GGA-PBEsol gives tetragonal Mn2NiZn (P4/mmm) (+1% [100] uniaxial strain) a calculated band gap of 0.0 eV.
r²SCAN predicts that ScPb2NbO6 (Pmm2) (-3% biaxial strain in the (010) plane) has a mh* (harmonic average over directions) of 0.534 m₀.
GGA-PBE predicts that MgCdSiGeO6 (R3) (+2.25% biaxial strain in the (0001) plane) has an a of 5.113 Å, a length of lattice vector c of 14.20 Å, a theoretical density of 5.167 g/cm^3, a mean distance to the closest neighbouring atom of 1.917 Å, a smallest first-neighbour distance of germanium of 1.949 Å and a distance from Ge to its farthest first-shell neighbor of 1.975 Å.
GGA-PBEsol predicts that orthorhombic magnesium silicon nitride has a mh* (harmonic average over directions) of 1.400 m₀.
rigid-ion Morse (force field) gives Ca2TiSnO6 (P4/mmm) a K0 of 168 GPa.
GGA-PBE gives orthorhombic Er9Fe10Ge10 (Immm) an a of 5.382 Å, a lattice parameter b of 13.27 Å and a length of lattice vector c of 14.01 Å.
rev-vdW-DF2 gives orthorhombic SnGeTe2 (Pmn21) a V/N of 30 Å³ per atom.
GGA-PBEsol gives HfZr2VN4 (C2/m) a DOS near EF (about ±0.2 eV) of 0.365 states/eV per atom, a spin polarization near the Fermi level of -4.62 % and a maximum local spin moment of 1.019 μB.
GGA-PBE predicts that orthorhombic ScZrCo2In (Cmmm) (under an applied pressure of 2.5 GPa) has a DOS near EF (about ±0.2 eV) of 1.058 states/eV per atom.
MACE-MPA-0 (machine-learned potential) gives HfTiO4 (I-4m2) (+2% uniaxial strain along [001]) a strain energy of 2.130 meV/atom and an axial stress under uniaxial loading (tensile positive) of 2.583 GPa.
LDA gives rhombohedral trinickel diselenide ((0001) in-plane biaxial strain of -1.5%) a lowest zone-center optical phonon frequency (negative if imaginary) of 159.8 cm⁻¹.
MACE-MPA-0 (machine-learned potential) gives trigonal SiNbN2 (P3m1) a K0 of 231 GPa.
GGA-PBEsol gives cubic CaTi2GeO6 (Fm-3m) (under an applied pressure of 9 GPa) a lowest zone-center optical phonon frequency (negative if imaginary) of -248.6 cm⁻¹.
GGA-PBEsol predicts that Ba2TaRuO6 (P4/mmm) has a formation energy from the elements of -2.5 eV atom⁻¹.
When Ba3In2O5F2 (I4/mmm) is measured, a = 4.18, c = 22.82 Å (joint powder X-ray and neutron refinement). GGA-PBEsol predicts that tetragonal Ba3In2O5F2 (I4/mmm) has an a of 4.182 Å, a length of lattice vector c of 22.63 Å, a theoretical density of 6.375 g/cm^3 and a mean distance to the closest neighbouring atom of 2.337 Å.
GGA-PBEsol predicts that monoclinic MgHg2ZnSe4 (C2) (remark: doubtful: the gap is so narrow that the bands may be inverted) has a mh* (harmonic average over directions) of 0.093 m₀.